Calculated properties

Formula  Space group  System  Theory  Remark  Result  expt.
(010)-oriented AgAu₃ surface  #12  t_film = 7.2 Å  MACE-MPA-0 (machine-learned potential)  -  surface energy γ 0.9 J/m^2  -
zinc-blende mercury(II) telluride  -  -  Stillinger-Weber (force field)  -  volume 34 Å3/atom  volume = 33.70 Å³/atom (diffraction)
Mo2C  Pbcn  W substituting for Mo, 12.5% W  PW91  -  density of states N(E) averaged over approximately EF ± 0.4 eV 0.544 states/eV per atom  -
Ga₂SSe₃Tl₂  #156  -  PBE+D3(BJ)  -  volume 27 Å3/atom  -
HgTe₆Zn₅  #8  -  DFT (PBEsol)  -  ΔEf -0.4 eV/atom  -
(112̄0)-oriented AlGa₂P₃ surface  #156  t_film = 3.8 Å  MS2  doubtful: it includes the strain energy of another functional's geometry  surface energy γ 0.8 J/m^2  -
yttrium monoaluminate (YAlO₃)  #167  (112̄0) surface, t_film = 5.3 Å  PET-OMat-S (machine-learned potential)  -  surface energy γ 1.1 J/m^2  -
Ge₃V  #223  -  DFT (PBE)  -  unit-cell edge length a 5.098 Å  -